DFT results

intermetallic Y<sub>6</sub>MgZn [No. 139] was studied in DFT-r2SCAN, where its plasma energy equals 2.32 eV, its root mean square (RMS) electron velocity on the Fermi surface equals 2.65 ×10⁵ m/s, its resistivity–mean free path product (ρλ) equals 25.5 ×10⁻¹⁶ Ω m², its lowest Drude plasma frequency equals 0.93 eV, its maximum plasma frequency equals 2.77 eV and its ρ × λ (best axis) equals 18.1 ×10⁻¹⁶ Ω m².

intermetallic Ba<sub>4</sub>Pt<sub>3</sub>Ag [No. 25] was studied in DFT-r2SCAN, where its plasma energy equals 2.96 eV, its root mean square (RMS) electron velocity on the Fermi surface equals 5.88 ×10⁵ m/s, its resistivity–mean free path product (ρλ) equals 34.3 ×10⁻¹⁶ Ω m², its lowest Drude plasma frequency equals 2.44 eV, its maximum plasma frequency equals 3.38 eV and its ρ × λ (best axis) equals 28.0 ×10⁻¹⁶ Ω m².

Within DFT-r2SCAN, TiMnFeGe (titanium manganese iron germanide) [No. 216] is found to have a plasma energy of 3.09 eV, a root mean square (RMS) electron velocity on the Fermi surface of 3.21 ×10⁵ m/s, a resistivity–mean free path product (ρλ) of 17.8 ×10⁻¹⁶ Ω m² and a current spin polarisation P of 28 %.

intermetallic Y<sub>4</sub>Ir<sub>2</sub>Cu [No. 166] was studied in DFT-r2SCAN, where its plasma energy equals 4.26 eV, its root mean square (RMS) electron velocity on the Fermi surface equals 4.89 ×10⁵ m/s, its resistivity–mean free path product (ρλ) equals 13.9 ×10⁻¹⁶ Ω m², its lowest Drude plasma frequency equals 4.00 eV, its maximum plasma frequency equals 4.38 eV and its ρ × λ (best axis) equals 13.3 ×10⁻¹⁶ Ω m².

MnRhTeO6 [P-31c] was studied in r²SCAN+U, where its plasma energy equals 1.16 eV, its root mean square (RMS) electron velocity on the Fermi surface equals 1.39 ×10⁵ m/s, its resistivity–mean free path product (ρλ) equals 54.8 ×10⁻¹⁶ Ω m², its lowest Drude plasma frequency equals 1.13 eV, its maximum plasma frequency equals 1.21 eV and its ρ × λ (best axis) equals 48.6 ×10⁻¹⁶ Ω m².

Within DFT-r2SCAN, intermetallic CaLa<sub>2</sub>Ni<sub>6</sub> [No. 191] is found to have a plasma energy of 2.85 eV, a root mean square (RMS) electron velocity on the Fermi surface of 4.16 ×10⁵ m/s, a resistivity–mean free path product (ρλ) of 27.7 ×10⁻¹⁶ Ω m², a lowest Drude plasma frequency of 2.76 eV, a maximum plasma frequency of 3.01 eV and a ρ × λ (best axis) of 26.7 ×10⁻¹⁶ Ω m².

intermetallic Sr<sub>2</sub>Au<sub>4</sub>Zn<sub>3</sub>Bi [No. 115] was studied in DFT-r2SCAN, where its plasma energy equals 4.20 eV, its root mean square (RMS) electron velocity on the Fermi surface equals 6.32 ×10⁵ m/s, its resistivity–mean free path product (ρλ) equals 18.8 ×10⁻¹⁶ Ω m², its lowest Drude plasma frequency equals 2.67 eV, its maximum plasma frequency equals 4.78 eV and its ρ × λ (best axis) equals 14.8 ×10⁻¹⁶ Ω m².

intermetallic Sr<sub>2</sub>Zn<sub>2</sub>Sn [No. 12] was studied in DFT-r2SCAN, where its plasma energy equals 2.37 eV, its root mean square (RMS) electron velocity on the Fermi surface equals 4.35 ×10⁵ m/s, its resistivity–mean free path product (ρλ) equals 39.3 ×10⁻¹⁶ Ω m², its lowest Drude plasma frequency equals 1.63 eV, its maximum plasma frequency equals 3.13 eV and its ρ × λ (best axis) equals 22.8 ×10⁻¹⁶ Ω m².

Within DFT-r2SCAN, intermetallic BaAu<sub>6</sub>Sn<sub>4</sub> [No. 174] is found to have a plasma energy of 3.56 eV, a root mean square (RMS) electron velocity on the Fermi surface of 6.16 ×10⁵ m/s, a resistivity–mean free path product (ρλ) of 25.7 ×10⁻¹⁶ Ω m², a lowest Drude plasma frequency of 2.81 eV, a maximum plasma frequency of 4.72 eV and a ρ × λ (best axis) of 15.5 ×10⁻¹⁶ Ω m².

Within DFT-r2SCAN, intermetallic Cu<sub>11</sub>Ga<sub>3</sub> [No. 38] is found to have a plasma energy of 7.15 eV, a root mean square (RMS) electron velocity on the Fermi surface of 8.62 ×10⁵ m/s, a resistivity–mean free path product (ρλ) of 8.89 ×10⁻¹⁶ Ω m², a lowest Drude plasma frequency of 5.89 eV, a maximum plasma frequency of 8.33 eV and a ρ × λ (best axis) of 6.97 ×10⁻¹⁶ Ω m².

Within r²SCAN+rVV10, TaSe<sub>2</sub> (tantalum selenide) [No. 2] is found to have a plasma energy of 2.41 eV, a root mean square (RMS) electron velocity on the Fermi surface of 4.23 ×10⁵ m/s, a resistivity–mean free path product (ρλ) of 37.8 ×10⁻¹⁶ Ω m², a lowest Drude plasma frequency of 1.25 eV, a maximum plasma frequency of 3.72 eV and a ρ × λ (best axis) of 16.4 ×10⁻¹⁶ Ω m². Measurements on TaSe2 (P63/mmc) find a plasma energy of 0.746 eV (along c, from the spectral weight below 2,000 cm⁻¹, by infrared reflectivity, on a single crystal).

Within DFT-r2SCAN, intermetallic SrAg<sub>3</sub>In [No. 8] is found to have a plasma energy of 4.38 eV, a root mean square (RMS) electron velocity on the Fermi surface of 6.79 ×10⁵ m/s, a resistivity–mean free path product (ρλ) of 19.4 ×10⁻¹⁶ Ω m², a lowest Drude plasma frequency of 3.59 eV, a maximum plasma frequency of 5.14 eV and a ρ × λ (best axis) of 14.1 ×10⁻¹⁶ Ω m².

Within DFT-r2SCAN, LaPt2CuGa [I-4m2] is found to have a plasma energy of 5.08 eV, a root mean square (RMS) electron velocity on the Fermi surface of 6.59 ×10⁵ m/s, a resistivity–mean free path product (ρλ) of 13.0 ×10⁻¹⁶ Ω m², a lowest Drude plasma frequency of 4.10 eV, a maximum plasma frequency of 5.50 eV and a ρ × λ (best axis) of 11.0 ×10⁻¹⁶ Ω m².

Fe<sub>2</sub>Si (iron silicide) [No. 123] was studied in DFT-r2SCAN, where its plasma energy equals 3.88 eV, its root mean square (RMS) electron velocity on the Fermi surface equals 3.49 ×10⁵ m/s, its resistivity–mean free path product (ρλ) equals 13.0 ×10⁻¹⁶ Ω m², its lowest Drude plasma frequency equals 2.94 eV, its maximum plasma frequency equals 4.28 eV and its ρ × λ (best axis) equals 11.0 ×10⁻¹⁶ Ω m².

intermetallic Mg<sub>3</sub>Pd<sub>4</sub>Ga<sub>4</sub> [No. 71] was studied in DFT-r2SCAN, where its plasma energy equals 5.19 eV, its root mean square (RMS) electron velocity on the Fermi surface equals 7.60 ×10⁵ m/s, its resistivity–mean free path product (ρλ) equals 14.9 ×10⁻¹⁶ Ω m², its lowest Drude plasma frequency equals 4.78 eV, its maximum plasma frequency equals 5.67 eV and its ρ × λ (best axis) equals 13.8 ×10⁻¹⁶ Ω m².

intermetallic SrAu<sub>3</sub>Al<sub>2</sub> [No. 62] was studied in DFT-r2SCAN, where its plasma energy equals 3.34 eV, its root mean square (RMS) electron velocity on the Fermi surface equals 4.76 ×10⁵ m/s, its resistivity–mean free path product (ρλ) equals 22.8 ×10⁻¹⁶ Ω m², its lowest Drude plasma frequency equals 3.11 eV, its maximum plasma frequency equals 3.55 eV and its ρ × λ (best axis) equals 20.0 ×10⁻¹⁶ Ω m².